DFT results

Compound	Symmetry	System	Functional	Remark	Result	experiment
Al5P2As2Sb	#5	-	r²SCAN	-	hole mass (harmonic mean over directions) 0.373 m_e; shear modulus (Hill average) 44.76 GPa; Young's modulus (Hill average) 112.4 GPa; Poisson's ratio (Hill average) 0.256; Vickers hardness (empirical estimate) 6.758 GPa	-
K5PdAgO2	#123	-	r²SCAN	doubtful: the gap is so narrow that the bands may be inverted	hole mass (harmonic mean over directions) 2.726 m_e	-
MgAl2O4 spinel	-	ε_biax = -1% in the (110) plane	SCAN	-	hole mass (harmonic mean over directions) 2.078 m_e	-
COSe	R3m	at 1 GPa	rev-vdW-DF2	-	hole mass (harmonic mean over directions) 1.935 m_e	-
RbLi2BrCl2	Immm	+1.6% uniaxial strain along [010]	r2SCAN+rVV10	doubtful	hole mass (harmonic mean over directions) 1.456 m_e	-
chalcopyrite MgSiP2	-	-1.5% strain applied along the [110] axis	PBEsol	-	hole mass (harmonic mean over directions) 0.344 m_e; energy relative to the unstrained cell 1.073 meV/atom; uniaxial stress, positive in tension -1.104 GPa	-
Ba2La2O5	#14	-	r²SCAN	doubtful	hole mass (harmonic mean over directions) 3.991 m_e	-
LaCu2BiO2Te2	#8	-	PBEsol	doubtful: it relaxed to a cell whose proportions differ from the given one's by over 8%	hole mass (harmonic mean over directions) 0.495 m_e; energy relative to the P4mm order -4.985 meV/atom	-
Cu3AgAl4O8	#166	-	r²SCAN	-	hole mass (harmonic mean over directions) 1.065 m_e; shear modulus (Hill average) 82.32 GPa; Young's modulus (Hill average) 214.9 GPa; elastic constant C11 315.3 GPa; elastic constant C12 83.17 GPa	-
Ag3PS4	#121	-	PBEsol	doubtful	hole mass (harmonic mean over directions) 0.719 m_e	-
AgAlSiO4	#82	-	r²SCAN	doubtful	hole mass (harmonic mean over directions) 4.759 m_e	-
SiF4	#15	(001) in-plane biaxial strain of +2%, no out-of-plane cell relaxation	r2SCAN+D3(BJ)	doubtful	hole mass (harmonic mean over directions) 7.199 m_e	-
C9H3BCl4F2N2	#2	P = 1.5 GPa	rVV10	doubtful	hole mass (harmonic mean over directions) 2.064 m_e	-
Ag2GaAsSe4	I-4	-	AM05	-	hole mass (harmonic mean over directions) 0.622 m_e; median energy of the optical transitions 2.758 eV	-
1T-PtS2	P-3m1	+2.25% shear strain between [11-20] and [0001]	rVV10	-	hole mass (harmonic mean over directions) 0.712 m_e; energy relative to the unstrained cell 0.835 meV/atom; shear stress 0.622 GPa	-
CsPbH	#11	-	LMBJ	-	hole mass (harmonic mean over directions) 1.618 m_e	-
SbGaS2Se	#8	-	TASK	doubtful	hole mass (harmonic mean over directions) 0.947 m_e	-
Ca3HfSnO7	#107	-	r²SCAN	-	hole mass (harmonic mean over directions) 1.302 m_e	-
YTaBi2O8	#44	-	PBEsol	-	hole mass (harmonic mean over directions) 1.985 m_e; shear modulus (Hill average) 62.84 GPa; Young's modulus (Hill average) 166.3 GPa; highest zone-centre vibration of the computed cell 763.6 cm⁻¹; Poisson's ratio (Hill average) 0.323; longitudinal speed of sound in a polycrystal 5.476 km/s	-
Tl4CdHgTe4	#10	-	r²SCAN	doubtful: it relaxed to a cell whose proportions differ from the given one's by over 8%	hole mass (harmonic mean over directions) 0.443 m_e; median energy of the optical transitions 3.235 eV	-
Zn3SeTe2	#9	-	r²SCAN	-	hole mass (harmonic mean over directions) 0.246 m_e	-
ilmenite-type CaSnO3	-	(0001) in-plane biaxial strain of -4.5%, no out-of-plane cell relaxation	GLLB-SC	doubtful	hole mass (harmonic mean over directions) 2.951 m_e	-
C2N2O3	#62	-	r2SCAN+D3(BJ)	doubtful	hole mass (harmonic mean over directions) 3.639 m_e	-
Ga5Al3TeSe7	#156	P = 3 GPa	r2SCAN+D3(BJ)	-	hole mass (harmonic mean over directions) 0.279 m_e	-
RuO4	C2/c	-	BEEF-vdW	doubtful	hole mass (harmonic mean over directions) 5.421 m_e	-
Au2HfSe3	#12	-	r²SCAN	doubtful	hole mass (harmonic mean over directions) 0.519 m_e	-
ilmenite-type NiTiO3	-	P = 12 GPa	HLE17	-	hole mass (harmonic mean over directions) 1.572 m_e; largest spin moment on one atom 1.565 μB	NiTiO3 (R-3) at ambient pressure: ordered moment 2.3 μB (for Ni, neutron diffraction)
Hf3ZrS8	R-3m	+2.4% uniaxial strain along [1-100]	r2SCAN+D3(BJ)	-	hole mass (harmonic mean over directions) 0.832 m_e; energy relative to the unstrained cell 5.467 meV/atom; uniaxial stress, positive in tension 3.260 GPa	-
ZrS3	Cmcm	at 1.5 GPa	TPSS	-	hole mass (harmonic mean over directions) 1.154 m_e	ZrS3 (P21/m) at ambient pressure: hole mass 0.87 m_e (along b, nano-ARPES)
WSnO4	#52	[010]–[001] shear strain: +3.6%	MS2	doubtful	hole mass (harmonic mean over directions) 2.224 m_e	-
C20H10Cl8O4	#2	-	TASK	-	hole mass (harmonic mean over directions) 2.681 m_e	-
CdZn3S3Se	#38	-	LAK	-	hole mass (harmonic mean over directions) 0.464 m_e	-